Calculated properties

Task: estimate the MACE-MPA-0 (machine-learned potential) result for Bi2LiNaO6 (space group R3) (remark: without LO-TO splitting).
Answer: highest-frequency Γ mode without LO–TO splitting 635 1/cm

Task: estimate the r2SCAN result for LuO7ScSi2 (space group C2) (+2.4% biaxial strain in the (100) plane).
Answer: computed electronic band gap 5.07 eV

Q: What does PBEsol give for a sheet of MoS2 (+1.6% uniaxial strain in its plane, at right angles to a shortest lattice vector)?
A: The computed minimum direct energy gap is 1.739 eV.

Task: estimate the HSE06 result for FeNa2O4 (space group Cmcm) (spins ferromagnetic).
Answer: largest on-site spin moment 1.525 Bohr magnetons

Q: What does HSEsol give for an atomically thin sheet of In2SeTe (+2.25% biaxial strain in its plane) (remark: doubtful: the step to a band edge, which was taken from another method's bands, may not hold here)?
A: The ionization potential (IP) is 5.89 eV.

Q: What does PBEsol give for HfMoO8W2 (space group P2/m)?
A: The near-Fermi-level density of states (DOS, window half-width ≈ 0.4 eV) is 0.387 states/eV per atom, the arithmetic mean of the Voigt and Reuss shear moduli is 108.6 GPa and the polycrystalline Young's modulus (Hill) is 285.6 GPa.

Q: What does MACE-MPA-0 (machine-learned potential) give for Ag6Cu6SbSn3 (space group Pmm2)?
A: The formation energy per atom is 0.07 eV/atom.

Q: What does r2SCAN give for Ba2Cu3LuO6 (space group P4/mmm) (+2.4% uniaxial strain along [001], other dimensions held)?
A: The computed electronic band gap is 0.00 eV.

Task: estimate the PBE0 result for CsInSe (space group Cmcm).
Answer: computed electronic band gap 1.10 eV

Q: What does PBE give for MgSe2Zn (space group P4/mmm) (+6.75% shear strain between [110] and [001]) (remark: doubtful)?
A: The near-Fermi-level density of states (DOS, window half-width ≈ 0.2 eV) is 0.138 states/eV per atom.

Q: What does r2SCAN give for Ag3CuBr4 (space group R-3m) (remark: doubtful: it includes the strain energy of another functional's geometry)?
A: The formation energy per atom is -0.47 eV/atom.

Q: What does HSE06 give for rorisite (CaFCl) (space group P4/nmm)?
A: The computed minimum direct energy gap is 7.252 eV.

Q: What does r2SCAN give for Ge2TiV (space group Pmm2) (+2.25% shear strain between [001] and [010])?
A: The computed electronic band gap is 0.00 eV.

Q: What does PBE+D3 give for In9Pb (space group C2) (on the lattice of PbSn9) (remark: doubtful)?
A: The DOS(E_F) is 0.486 states/eV per atom.

Task: estimate the BLYP result for HfO6Sn2Ti (space group Amm2) (+2.4% uniaxial strain along [001]).
Answer: computed electronic band gap 2.16 eV

Q: What does LDA give for an atomically thin sheet of MoS4Sn?
A: The vacuum work function is 6.11 eV.

Task: estimate the PBEsol result for NaO6SrTa2 (space group Cmmm) (-1% biaxial strain in the (001) plane).
Answer: cell volume per atom 12.3 Å^3/atom

Q: What does PBE give for TaSiC2 (space group P-4m2)?
A: The density is 7.742 g/cc, the average nearest-neighbour interatomic distance is 1.977 angstrom, the a is 3.229 angstrom, the c-axis length is 4.793 angstrom and the average of the 4 shortest interatomic distances from the Ta site is 2.086 angstrom.

Task: estimate the HSE06 result for an atomically thin sheet of BiSbSe3 (+1% biaxial strain in its plane) (remark: doubtful).
Answer: EA 4.94 eV

Task: estimate the HSE06@PBE result for Al2InSb3 (space group Imm2).
Answer: computed minimum direct energy gap 1.209 eV

Task: estimate the PBE result for BiCa3O8P (space group R3m) (remark: doubtful: it includes the strain energy of another functional's geometry).
Answer: formation energy per atom -2.11 eV/atom

Task: estimate the HSE06@PBE result for Al2As6Ga3In (space group C2) (+3.6% shear strain between [001] and [010]).
Answer: computed electronic band gap 1.03 eV

Experimentally, HfPd3 (P63/mmc) has a volume of 15.57 Å³/atom (diffraction).
Task: estimate the PET-OMat-S (machine-learned potential) result for Ni3Ti-type HfPd3.
Answer: cell volume per atom 16.1 Å^3/atom

Q: What does PBE give for MoN2W (space group Pmm2) (remark: doubtful: it includes the strain energy of another functional's geometry)?
A: The formation energy per atom is -0.21 eV/atom.